Calculated properties

Formula; Symmetry; System; Method; Remark; Result; experimental value
BiSbGe₂O₇; #5; -; evGW0@PBEsol; -; computed band gap 3.16 eV; -
Mg₂TiIr₅B₂; #127; Zr_Ti defect, sublattice concentration 1/4; r2SCAN+SOC; doubtful; density of states within about 0.4 eV of the Fermi level 0.218 states/eV per atom; -
Fe₄Pd₄Ni₅(100); #87; film thickness 14.0 Å; PBEsol; -; surface energy 2.27 J/m2; -
Hf₂WSi₂; #127; -; SevenNet-l3i5 (machine-learned potential); -; "shear modulus (Hill average) 71.20 GPa; Young's modulus (Hill average) 187.3 GPa; elastic constant C11 293.7 GPa; elastic constant C12 156.2 GPa; elastic constant C13 132.2 GPa; elastic constant C33 171.6 GPa"; -
NbW₂B₆; #166; -; PET-OMAD-S (machine-learned potential); -; "transverse speed of sound in a polycrystal 3.826 km/s; elastic Debye temperature 613.0 K"; -
PbB₂Se₄; #97; -; MACE-MPA-0 (machine-learned potential); -; volume 23.4 Å³/atom; -
germanium(II) selenide (GeSe); #156; -; r2SCAN+rVV10; -; volume 26.3 Å³/atom; GeSe (Pnma): volume 22.91 Å³/atom (diffraction)
AuSn₅Sb₄; #139; Snᵢ× defect, cell size N_atoms = 30; r²SCAN; -; density of states within about 0.4 eV of the Fermi level 0.456 states/eV per atom; -
ZnGeWO6; P-31c; -; PBEsol; -; "density 7.598 g/cm³; mean distance to the nearest neighbour 1.931 Å; lattice constant a 4.938 Å; lattice constant c 8.647 Å; mean distance from Ge to its 6 nearest neighbours 1.908 Å"; -
ZrAuGa(110); #62; film thickness 3.4 Å; HSEsol+SOC; -; density of states within about 0.2 eV of the Fermi level 0.470 states/eV per atom; -
Sc₈Sn₂SeS₅; #71; -; PBEsol; -; "density of states within about 0.4 eV of the Fermi level 0.457 states/eV per atom; shear modulus (Hill average) 49.31 GPa; Young's modulus (Hill average) 125.3 GPa; energy of mixing from Sc4SnSe3 and Sc4SnS3 in the Cmmm structure 21.14 meV/atom; Poisson's ratio (Hill average) 0.270; longitudinal speed of sound in a polycrystal 5.892 km/s"; -
W₂V₂S₅Te₃; #156; v_Te× defect (site 2 of 3), 36-atom cell, μi = μi(pure element); SevenNet-l3i5 (machine-learned potential); doubtful: it includes the strain energy of another functional's geometry; formation energy 1.23 eV; -
arsenopyrite-type RhP2; P21/c; -; LC-ωPBE; -; median energy of the optical transitions 8.681 eV; -
NaMoO₃F; #11; -; r²SCAN; -; formation energy -2.43 eV/atom; -
InSbS4; P2/m; sheet, 2 layers; rev-vdW-DF2; -; computed smallest direct gap 0.531 eV; -
Li₄UO₅(110); #87; film thickness 18.9 Å; HSE06; -; computed band gap 4.07 eV; -
SrMg₃Cu₈; #156; Mn_Mg defect (next to 12 Cu and 4 Mg), sublattice concentration 1/9; HSE06; -; substitution energy 0.32 eV; -
GaAlSeS; P3m1; sheet, 4 layers; N12-SX; -; computed band gap 1.15 eV; -
KPdH; #63; -; r2SCAN+SOC; doubtful; hole mass (harmonic mean over directions) 1.584 m_e; -
ScIn₂GaO₆; #8; V_In× defect (site 2 of 2), cell size N_atoms = 30; r²SCAN; -; "mean outward shift of the defect site's first shell of neighbours 0.110 Å; largest shift of a host atom 0.330 Å"; -
V3Co; Pm-3n; Cu substituting for Co, 1 in 8; r²SCAN; -; density of states within about 0.4 eV of the Fermi level 1.028 states/eV per atom; -
TlGeI₃(010); #62; film thickness 4.3 Å; sX-LDA; -; computed smallest direct gap 3.083 eV; -
TiV₂C₂(112̄0); #166; film thickness 10.3 Å; r²SCAN; -; "mean distance to the nearest neighbour 1.985 Å; distance between the film's outermost nuclei 8.878 Å; shortest distance between two atoms 1.881 Å"; -
Ge2Sb4STe7; Cm; neutral Sb vacancy (site 2 of 4), 42-atom cell, from the pure elements; LDA; doubtful: it includes the strain energy of another functional's geometry; formation energy 1.60 eV; -
Cu3AsS4; Pmn21; In substituting for Cu (site 2 of 2), 1 in 12; HSE06; -; density of states within about 0.4 eV of the Fermi level 0.250 states/eV per atom; -
TiMo(010); #59; film thickness 14.1 Å; HSE06; -; work function 3.35 eV; -
TiCo₂Sn(110); #123; film thickness 4.3 Å; PBEsol; -; surface energy 1.18 J/m2; -
thortveitite-type scandium digermanate; -; -; optB88-vdW; -; "computed widest gap near the Fermi level 4.417 eV; computed gap between filled and empty levels 4.417 eV"; -
HfZr₂Zn₃(110); #123; film thickness 7.0 Å; HSE06; doubtful: it includes the strain energy of another functional's geometry; surface energy 1.89 J/m2; -
CaLa₄Te₅(110); #139; film thickness 12.7 Å; PET-MAD-S 1.6 (machine-learned potential); -; surface energy 0.42 J/m2; -
Sc3Pd2Al3Ga; P-6; -; PBEsol; -; formation energy -0.82 eV/atom; -
Sr₂Mg₄Sn₃Bi; #115; -; HISS; -; density of states within about 0.4 eV of the Fermi level 0.111 states/eV per atom; -